Simulation summary

tetragonal IrRhSrAs<sub>2</sub> in I-4m2 by DFT-r2SCAN => average volume per atom 20.1 Å^3/atom
TcRh2 in P63/mmc by DFT-r2SCAN => average volume per atom 13.9 Å^3/atom
β-dimagnesium silicide by DFT-HSE06 => average volume per atom 21.2 Å^3/atom [experimental value: volume 21.22 Å³/atom (diffraction)]
orthorhombic Sn<sub>2</sub>Cs<sub>3</sub>Br<sub>9</sub> in Pnma, spin polarisation off by r²SCAN+rVV10 => average volume per atom 35.9 Å^3/atom
tetragonal silver(I) nitrate in P-42<sub>1</sub>m by r²SCAN+rVV10 => average volume per atom 11.4 Å^3/atom [experimental value: AgNO3 (Pbca): volume 12.97 Å³/atom (diffraction)]
orthorhombic In<sub>2</sub>TlBr<sub>3</sub> in Cmcm by optB86b-vdW => average volume per atom 32.4 Å^3/atom
hexagonal In<sub>3</sub>Au<sub>2</sub>PtNa<sub>3</sub> in P-62m by DFT-PBE => average volume per atom 22.9 Å^3/atom
cubic Co<sub>3</sub>ScB in Pm-3m by DFT-r2SCAN => average volume per atom 11.2 Å^3/atom
tetragonal Ca<sub>2</sub>IClF<sub>2</sub> in P4mm by vdW-DF3-opt2 => average volume per atom 20.2 Å^3/atom
cubic BiPbPd in P2<sub>1</sub>3 by r²SCAN+rVV10 => average volume per atom 25.5 Å^3/atom
triclinic calcium carbonate in P1 by DFT-r2SCAN => average volume per atom 11.8 Å^3/atom [experimental value: volume 12.37 Å³/atom (diffraction)]
rhombohedral lithium monoboride in R-3m by DFT-r2SCAN => average volume per atom 11.5 Å^3/atom
Tl4SiS4 in I-4 by r²SCAN+rVV10 => average volume per atom 27.9 Å^3/atom
hexagonal CaNaP in P-62m by r²SCAN+rVV10 => average volume per atom 24.2 Å^3/atom
tetragonal BiTlRb<sub>2</sub>F<sub>6</sub> in I4/m by DFT-r2SCAN => average volume per atom 21.6 Å^3/atom
monoclinic Mg<sub>2</sub>SrGe<sub>2</sub>O<sub>7</sub> in C2/c, spin polarisation off by DFT-r2SCAN => average volume per atom 13.4 Å^3/atom
Zr3Pt3Sb4 in I-43d by DFT-r2SCAN => average volume per atom 21.1 Å^3/atom
orthorhombic RhNiBa<sub>2</sub>N<sub>2</sub> in Pmmm by DFT-r2SCAN => average volume per atom 19.5 Å^3/atom
monoclinic AlNi<sub>2</sub>Si in P2<sub>1</sub> by DFT-r2SCAN => average volume per atom 11.5 Å^3/atom
In(NO2)Cl2 in Cmcm by rev-vdW-DF2 => average volume per atom 21.2 Å^3/atom
rhombohedral mercury titanate in R3c by DFT-r2SCAN => average volume per atom 11.5 Å^3/atom
cubic Sn<sub>2</sub>Cs<sub>2</sub>S<sub>3</sub> in I2<sub>1</sub>3 by r²SCAN+rVV10 => average volume per atom 39.3 Å^3/atom
tetragonal SnPbLi<sub>2</sub>S<sub>4</sub> in I-42m by r²SCAN+rVV10 => average volume per atom 21.9 Å^3/atom
3R-molybdenum(IV) sulfide by r²SCAN+D4 => average volume per atom 18.1 Å^3/atom [experimental value: volume 17.68 Å³/atom (diffraction)]
hexagonal CeBaAs<sub>2</sub> in P6<sub>3</sub>/mmc by r²SCAN+rVV10 => average volume per atom 30.5 Å^3/atom
tetragonal dicobalt boride in I4/mcm by r²SCAN+rVV10 => average volume per atom 8.5 Å^3/atom [experimental value: volume 8.85 Å³/atom (diffraction)]
RaPb2P2 in R-3m by DFT-r2SCAN => average volume per atom 31.8 Å^3/atom
orthorhombic tellurium(IV) oxide in Pbcn by DFT-PBE => average volume per atom 17.2 Å^3/atom [experimental value: TeO2 (P41212): volume 14.70 Å³/atom (diffraction)]
1T-TiSe2 in P-3m1 by DFT-PBEsol => average volume per atom 20.8 Å^3/atom [experimental value: volume 21.60 Å³/atom (diffraction)]
pyrochlore scandium digermanate by DFT-r2SCAN => average volume per atom 10.1 Å^3/atom
Li3(N3)Br2 in C2/m by DFT-r2SCAN => average volume per atom 16.0 Å^3/atom
C5H4O3N4 in P1 by HSE06+D3 => average volume per atom 9.6 Å^3/atom